When hexagonal ruthenium iridium boride (Ru2Ir3B3) (#194) is calculated with DFT-r2SCAN (remark: the magnetic order is undecided), the magnetic moment per atom is 0.00 μ_B/atom.
When tetragonal zirconium titanium oxide (Zr3TiO8) (#121) is calculated with DFT-HSE06, the calculated bandgap energy is 5.13 eV.
We ran DFT-PBEsol on the (001) surface plane of orthorhombic Zr4BN (#74) and found that its surface energy γ is 1.89 J m-2.
We ran the study of a defect (r²SCAN+rVV10, against HSE06's band edges) on the H interstitial in monoclinic palladium sulfide (PdS2) (#15) and found that its energy of formation of the defect with the Fermi energy at the gap centre, in the growth limit that favours it is 1.05 eV.
We ran DFT-r2SCAN on hexagonal vanadium molybdenum nitride (V4Mo2N7) (#186) and found that its bulk modulus is 333 GPa.
When tetragonal intermetallic Hf2MnPb2 (#139) is calculated with DFT-r2SCAN, the D_calc is 11.53 g cm⁻³, the signed distance to the hull of all other phases (positive above) is 157 meV/atom, the atomization energy per atom is 4.29 eV per atom and the density of states at the Fermi level is 0.66 per eV per atom.
We ran an estimate of Ce³⁺'s light (r²SCAN+U ΔSCF and a learned potential's force constants) on Cs2KLaH6 (Fm-3m) and found that its estimated Ce³⁺ Stokes shift is 0.24 eV and its est. emission FWHM per band (Ce³⁺ doublet, 300 K) is 310 meV.
We ran DFT-r2SCAN on trigonal lithium uranium zirconium nitride (Li6UZr2N6) (#162) and found that its heat of formation is -1.24 eV per atom.
We ran DFT-r2SCAN on trigonal hafnium tin boride (Hf5Sn2B8) (#164) and found that its magnetic moment per atom is 0.00 μ_B/atom.
When trigonal sodium yttrium bismuth telluride (Na2Y2BiTe2) (#164) is calculated with r²SCAN+rVV10, the heat of formation is -1.14 eV per atom.
We ran DFT-HSE06 on DyAg3Te3 (R-3) (remark: 4f levels left out) and found that its calculated smallest valence-to-conduction band separation at the same k-point is 1.74 eV.
When orthorhombic CaGeN2 (#29) is calculated with DFT-HSE06, the magnetic moment per atom is 0.00 μ_B/atom.